First-principles data

Compound; Symmetry; Case; Functional; Atomic volume [Å³/atom]; expt.
Li2CaGeO4; I-42m; -1% biaxial strain parallel to (001); r2SCAN+rVV10; 10.7; unstrained Li2CaGeO4 (I-42m): volume = 10.89 Å³/atom (diffraction)